Simulation summary

## tetragonal CaIrGe3 in I4mm
hybrid DFT (HSE06) results
theoretical band gap: 0.00 eV

## monoclinic RhClIBr in C2
DD-PBE0 results
theoretical band gap: 2.42 eV

## rhombohedral PbBi2SnO6 in R3
AM05 results
theoretical band gap: 2.35 eV

## trigonal PtNiSi in P3m1, uniaxial [1-100] strain of +3.6%
hybrid DFT (HSE06) results
theoretical band gap: 0.00 eV
observed: unstrained PtNiSi (P-62m): band gap 0 eV (metallic, no gap)

## monoclinic In3AlN3As in Cm, in the unit cell of Ga3AlN3As
hybrid DFT (HSE06) results
theoretical band gap: 0.00 eV

## rhombohedral potassium hexafluoroarsenate(V) in R-3, uniaxial [0001] strain of +1.5%
hybrid DFT (HSE06) results
theoretical band gap: 8.14 eV

## monoclinic Nb5VMo2 in C2
hybrid DFT (HSE06) results
theoretical band gap: 0.00 eV

## Pb7C3 in Imm2
SG4 results
theoretical band gap: 0.00 eV

## SrCuBiTe3 in P21/m
SCAN0 results
theoretical band gap: 2.04 eV

## CuPt-ordered Ga0.5Al0.5As, (0001) plane strained biaxially by -0.75%
HSE12s results
theoretical band gap: 1.93 eV

## monoclinic ordered Zr2PSe1.5S0.5 in Pm
HSE03+SOC results
theoretical band gap: 0.00 eV

## hexagonal barium silicide in P6/mmm, uniaxial [11-20] strain of +0.5%
revTPSS results
theoretical band gap: 0.00 eV
observed: unstrained BaSi2 (orthorhombic): band gap 1.3 eV (polycrystal, resistivity vs temperature)